First-principles data

Formula	Symmetry	Functional	V/N [Å^3/atom]	experiment
Sn2UTl3S6	C2/m	r2SCAN+rVV10	26.5	-
Sn2Au3Ag2	P-1	r2SCAN meta-GGA	20.1	-
Bi2InAu2	P6_3/mmc	r2SCAN+rVV10	25.8	-
TiSrF6	R-3	r2SCAN meta-GGA	17.0	-
PuMnKCl6	P-31c	r2SCAN+U+rVV10	29.4	-
Bi2PtPdBa	P2_1/m	r2SCAN+rVV10	26.0	-
PmH2Br	P-3m1	r2SCAN+rVV10	17.0	-
Ga4AgPt3La2	P-4m2	r2SCAN meta-GGA	19.9	-
C12H7Cl4NO2S	P-1	r2SCAN+rVV10	13.1	-
Au8CuSi2	Immm	r2SCAN meta-GGA	17.5	-
Yb2Te2S2O13	P-1	r2SCAN meta-GGA	14.6	volume 14.51 Å³/atom (298 K, diffraction)
Sn4CuPdBa2	Amm2	r2SCAN meta-GGA	27.7	-
Ti8CN7	Fm-3m	r2SCAN meta-GGA	9.6	-
Li4RhAgSn2	P-4m2	r2SCAN meta-GGA	16.4	-
CuCsC2	P4_2/mmc	r2SCAN meta-GGA	28.0	-
Zn10Ag6Pd	P-31m	r2SCAN meta-GGA	15.6	-
AgPt3Ca6	P2_1/m	r2SCAN meta-GGA	27.1	-
TiBi2CaO6	R3	r2SCAN meta-GGA	14.1	-
Al5CuPtLa	Imm2	r2SCAN meta-GGA	18.1	-
PtSrH2Cl8	P-1	r2SCAN+rVV10	23.8	-
C6H6CdN4	P-1	r2SCAN+rVV10	12.0	-
In2MgLiBr5	Cmc2_1	r2SCAN+rVV10	28.7	-
Fe2LuO4	C2/m	r2SCAN+U	12.3	Fe2LuO4 (R-3m): volume 12.34 Å³/atom (diffraction)
Sc2InS	R3m	r2SCAN meta-GGA	21.0	-